Computed values

crystal  space group  theory  remark  result  experiment
CrNi$_{6}$Sb  Fm$\bar{3}$m  GGA-PBE  -  highest magnetic moment on any atom 2.51 μ_B; μ_0M_s 0.33 T; absolute value of the spin polarization at E$_{F}$ 62 %; lowest energy among non-FM spin configurations, referenced to FM 109 meV per magnetic atom  -
pyrite-type MnSe2  Pa-3  r²SCAN+rVV10  -  highest magnetic moment on any atom 4.31 μ_B; μ_0M_s 0.00 T; lowest energy among non-FM spin configurations, referenced to FM -114.4 meV per magnetic atom  ordered moment 5 μB (cubic, for Mn, 4.2 K); MnSe2 (P-3m1): saturation moment per atom 1.3 μB (monolayer, film, approximate, MBE-grown on GaSe-seeded GaAs)
GdSiCl  P$\bar{3}$m1  r²SCAN+rVV10  -  highest magnetic moment on any atom 7.03 μ_B; μ_0M_s 0.00 T; absolute value of the spin polarization at E$_{F}$ 0.0 %; lowest energy among non-FM spin configurations, referenced to FM -21 meV per magnetic atom  -
NpGa2  P6/mmm  r²SCAN  -  highest magnetic moment on any atom 3.85 μ_B; μ_0M_s 0.00 T; absolute value of the spin polarization at E$_{F}$ 0.0 %; lowest energy among non-FM spin configurations, referenced to FM -15 meV per magnetic atom  ordered moment 2.39 μB (for Np, Mössbauer spectroscopy and magnetization)
CaCuO$_{2}$  Cmcm  GGA-PBEsol  -  highest magnetic moment on any atom 0.23 μ_B; μ_0M_s 0.00 T; lowest energy among non-FM spin configurations, referenced to FM -4 meV per magnetic atom  CaCuO2 (P4/mmm): ordered moment 0.51 μB (for Cu)
MnCoNi$_{2}$  P4/mmm  r²SCAN  -  highest magnetic moment on any atom 3.54 μ_B; μ_0M_s 1.76 T; absolute value of the spin polarization at E$_{F}$ 39 %; lowest energy among non-FM spin configurations, referenced to FM 100 meV per magnetic atom  -
Mn$_{2}$Co$_{5}$Sb  I4$_{1}$/amd  r²SCAN  -  highest magnetic moment on any atom 3.49 μ_B; μ_0M_s 1.81 T; absolute value of the spin polarization at E$_{F}$ 23 %; lowest energy among non-FM spin configurations, referenced to FM 181 meV per magnetic atom  -
CoV$_{4}$Te$_{4}$  I4/m  GGA-PBEsol  the magnetic order is undecided  highest magnetic moment on any atom 0.43 μ_B; μ_0M_s 0.04 T; absolute value of the spin polarization at E$_{F}$ 22 %; lowest energy among non-FM spin configurations, referenced to FM 1 meV per magnetic atom  -
LiMnPO$_{5}$  R32  r²SCAN+U  -  highest magnetic moment on any atom 2.45 μ_B; μ_0M_s 0.00 T; lowest energy among non-FM spin configurations, referenced to FM -4 meV per magnetic atom  -
Li$_{2}$NiF$_{5}$  Immm  r²SCAN+U  -  highest magnetic moment on any atom 0.89 μ_B; μ_0M_s 0.00 T; lowest energy among non-FM spin configurations, referenced to FM -77.6 meV per magnetic atom  -
NbCoNi  Imma  r²SCAN  -  highest magnetic moment on any atom 1.60 μ_B; μ_0M_s 0.71 T; absolute value of the spin polarization at E$_{F}$ 16 %; lowest energy among non-FM spin configurations, referenced to FM 11 meV per magnetic atom  -
Fe$_{6}$RuBe$_{2}$  R$\bar{3}$  r²SCAN  -  highest magnetic moment on any atom 2.58 μ_B; μ_0M_s 1.75 T; absolute value of the spin polarization at E$_{F}$ 15 %; lowest energy among non-FM spin configurations, referenced to FM 69.4 meV per magnetic atom  -
NaTiVO$_{4}$  P2$_{1}$/m  r²SCAN  -  highest magnetic moment on any atom 1.41 μ_B; μ_0M_s 0.00 T; lowest energy among non-FM spin configurations, referenced to FM -79.2 meV per magnetic atom  -
Fe$_{5}$NiPt$_{2}$  P$\bar{4}$m2  r²SCAN  -  highest magnetic moment on any atom 3.17 μ_B; μ_0M_s 1.86 T; absolute value of the spin polarization at E$_{F}$ 51 %; lowest energy among non-FM spin configurations, referenced to FM 138 meV per magnetic atom  -
GaCr2VO6  R3  r²SCAN+rVV10  -  highest magnetic moment on any atom 2.37 μ_B; μ_0M_s 0.24 T; lowest energy among non-FM spin configurations, referenced to FM -32 meV per magnetic atom  -
NaMn$_{2}$O$_{4}$  Pmmn  r²SCAN+U  -  highest magnetic moment on any atom 3.31 μ_B; μ_0M_s 0.00 T; lowest energy among non-FM spin configurations, referenced to FM -18 meV per magnetic atom  -